DFT results

SrPbZr2O6 [I-42m] by r2SCAN (remark: doubtful) -> hole eff. mass (directional harmonic avg.) 1.786 m_e
orthorhombic NbW2ReS8 [Pmm2], +0.8% [001] uniaxial strain by rev-vdW-DF2 -> hole eff. mass (directional harmonic avg.) 0.721 m_e, strain-induced change in total energy 0.744 meV/atom, stress along the uniaxial loading direction (positive for tension) 1.749 GPa
orthorhombic Y3BiO4Se2 [Amm2], biaxial ε_∥ = -1%, (010) plane by r2SCAN -> hole eff. mass (directional harmonic avg.) 0.654 m_e, strain-induced change in total energy 2.250 meV/atom, half-trace of the in-plane stress tensor (compression negative) -1.863 GPa
tetragonal ordered Sn0.1Si0.4Ge0.5 [I-4], -0.8% [001] uniaxial strain by GLLB-SC -> hole eff. mass (directional harmonic avg.) 0.184 m_e
Cd2InAlO5 [P63/mmc] by r2SCAN -> hole eff. mass (directional harmonic avg.) 3.649 m_e
Li4SrSe2I2 [P4/mmm] by PBEsol -> hole eff. mass (directional harmonic avg.) 0.664 m_e, Hill shear modulus 10.58 GPa, E_VRH 27.75 GPa, c11 42.86 GPa, c12 19.97 GPa
orthorhombic Pb2BiTaO6 [Amm2], biaxial ε_∥ = -0.5%, (001) plane by PBEsol -> hole eff. mass (directional harmonic avg.) 0.599 m_e, strain-induced change in total energy 0.361 meV/atom, half-trace of the in-plane stress tensor (compression negative) -0.646 GPa
trigonal LaYO3 (lanthanum yttrium oxide) [P3m1], [0001] axis strained by +2%, remaining dimensions unchanged by PBEsol (remark: doubtful) -> hole eff. mass (directional harmonic avg.) 1.711 m_e
orthorhombic Ga3AlB2N6 [Amm2], P = 2 GPa by vdW-DF-cx (remark: doubtful) -> hole eff. mass (directional harmonic avg.) 0.612 m_e
rhombohedral InGa2AlO6 [R3] by PW91 -> hole eff. mass (directional harmonic avg.) 1.642 m_e
cubic CuCl (cuprous chloride) [F-43m], lattice parameters set to CuBr values by PBE (remark: doubtful: the gap is so narrow that the bands may be inverted) -> hole eff. mass (directional harmonic avg.) 0.786 m_e; vs observed: unstrained CuCl (F-43m): hole mass = 2 m_e (experimental value from a literature table)
orthorhombic Cd2MnSeTe2 [Imm2], -3% biaxial (001) strain at constant perpendicular cell length by LDA (remark: doubtful: the gap is so narrow that the bands may be inverted) -> hole eff. mass (directional harmonic avg.) 0.125 m_e
SnGeSi4N8 [Pm], +2.4% biaxial strain in the (001) plane by PBE -> hole eff. mass (directional harmonic avg.) 1.229 m_e, half-trace of the in-plane stress tensor (compression negative) 7.374 GPa
tetragonal Cs3Tl2Cl5 [P4/mmm] by PBE -> hole eff. mass (directional harmonic avg.) 2.208 m_e
tetragonal MgYGaO4 [I4mm] by PBE (remark: doubtful) -> hole eff. mass (directional harmonic avg.) 1.443 m_e
monoclinic ZnSiN2 (zinc silicon nitride) [P21/c], biaxial ε_∥ = -1%, (001) plane by PBE (remark: doubtful) -> hole eff. mass (directional harmonic avg.) 1.144 m_e